First-principles data

| Formula | Symmetry | Case | Functional | Remark | Result | experiment |
|---|---|---|---|---|---|---|
| PbHgSTe | P4/mmm | - | PBEsol | - | electronic density of states near the Fermi level (within about 0.2 eV) 0.351 states/eV per atom; average Fermi velocity 6.665 10⁵ m/s | - |
| Sc₂TaVO₈ | I4̄ | (001)-plane biaxial strain: +1.5% | r2SCAN | - | strain perpendicular to the (001) plane -1.062 % | - |
| MgZn | P-6m2 | -0.75% biaxial strain in the (0001) plane | r2SCAN | - | lowest zone-center optical phonon frequency (negative if imaginary) 140.4 cm^-1 | - |
| MnFeNi₆ | P4/mmm | (001)-plane biaxial strain: +2% | LAK | - | net magnetization 1.40 μB per atom | - |
| Ga₂AlAs₃ | Imm2 | (001)-plane biaxial strain: -2% | PBEsol | - | average in-plane normal stress (+ tensile, − compressive) -2.408 GPa | - |
| SnSiC₂ | P6₃mc | - | PBE | without LO-TO splitting | highest Γ-point phonon frequency 872 cm^-1 | - |
| Ga2Al2Sb3As | R3m | +1% biaxial strain in the (11-20) plane | PBE | - | volume 28.9 Å³/atom | - |
| GeC₂O₆ | C222 | - | SevenNet-0 (machine-learned potential) | - | enthalpy of formation -1.03 eV/atom | - |
| CsKCl₂ | Cmcm | at the lattice parameters of CsAgCl₂ | revPBE+D3(BJ) | - | calculated smallest direct gap 4.975 eV | - |
| Li₁₃Sn₅ | P3̄m1 | +0.8% uniaxial deformation along [11̄00] | r2SCAN | - | electronic density of states near the Fermi level (within about 0.4 eV) 0.177 states/eV per atom; strain energy 0.234 meV atom⁻¹; σ_uniaxial (tensile > 0) 0.499 GPa | - |
| MgZnO₂ | P3m1 | +2% biaxial strain in (0001), no Poisson relaxation | PBE | - | static dielectric constant 8.6 | - |
| ZrTiO4 | Cmmm | +1% biaxial strain in the (001) plane | PBE | doubtful | CBM effective mass 0.93 m_e | - |
| Lu2Si2O7 | C2/m | +2% biaxial strain in the (010) plane | PBEsol | - | CBM effective mass 0.45 m_e | - |
| Li₂Ag₂VO₄ | Amm2 | - | PBE+U | - | enthalpy of formation -1.63 eV/atom | - |
| molybdenum(IV) selenide | - | 2D sheet, biaxial in-plane strain ε = +1% | HSE06@PBE | - | calculated bandgap 1.81 eV | - |
| In2AlP2As | I-4m2 | - | PBEsol | - | C13 53.95 GPa; C33 95.52 GPa; C44 43.43 GPa | - |
| spinel trisilicon tetranitride | - | (001)-plane biaxial strain: -1.6% | HSE06@PBE | - | calculated bandgap 4.68 eV | unstrained Si3N4 (Fd-3m): band gap = 5.05 eV |
| CaPd₂Ge₂ | I4/mmm | at a pressure of 8 GPa | r2SCAN | - | electronic density of states near the Fermi level (within about 0.2 eV) 0.497 states/eV per atom | - |
| GaScAl₂O₆ | R3 | (0001)-plane biaxial strain: -1% | PBEsol | - | volume 9.4 Å³/atom | - |
| LiCdF₃ | Pm3̄m | - | PBEsol | without LO-TO splitting | highest Γ-point phonon frequency 472 cm^-1 | - |
| K₃ZnCl₅ | I4/mcm | - | PBEsol | - | calculated smallest direct gap 4.308 eV | - |
| InGaSeTe | R3m | - | PBE+D3(BJ) | - | volume 29.4 Å³/atom | - |
| cadmium gallium oxide | I4̄ | - | r2SCAN | - | lowest zone-center optical phonon frequency (negative if imaginary) 105.6 cm^-1 | - |
| Sc₄AlN₅ | R3̄m | -0.5% uniaxial deformation along [112̄0] | PBE | - | mean transverse strain ε_trans 0.106 % | - |
| Mo₂S₃Se | P3̄m1 | +3% biaxial strain in (0001), no Poisson relaxation | PBE+D3(BJ) | - | hole eff. mass (directional harmonic avg.) 0.714 m_e; strain energy 24.60 meV atom⁻¹; average in-plane normal stress (+ tensile, − compressive) 7.179 GPa | - |
| Cd₂ZnCl₆ | P3̄m1 | - | PBE | - | CBM effective mass 0.70 m_e | - |
| Ca₄PSbO | I4mm | - | PBEsol+D3(BJ) | - | calculated bandgap 1.12 eV | - |
| Cs2Cd3N2Se | P6/mmm | on the lattice of Cs2Zn3N2Se | PBE | - | average nearest-neighbor distance 2.481 Å; average of the 2 shortest interatomic distances from the Cd site 1.823 Å | - |
| rock-salt lead monoselenide | Fm3̄m | - | vdW-DF2 | - | calculated smallest direct gap 0.808 eV | smallest direct gap = 0.29 eV (rocksalt, 300 K, direct) |
| YInGa₄Al₂N₈ | Pm | -1.2% uniaxial deformation along [100] | PBEsol | - | volume 12.3 Å³/atom | - |
| cubic caesium hexafluoroaluminate | - | +1% uniaxial deformation along [110] | PBEsol | - | calculated density 4.568 g/cm3; average nearest-neighbor distance 2.209 Å; minimum distance from Cs to its nearest neighbors 2.782 Å; longest Cs–X distance (X = first-shell neighbor) 3.332 Å; mean transverse strain ε_trans -0.424 % | - |
| WSeTe | - | sheet | SevenNet-l3i5 (machine-learned potential) | - | lowest zone-center optical phonon frequency (negative if imaginary) 94.71 cm^-1 | - |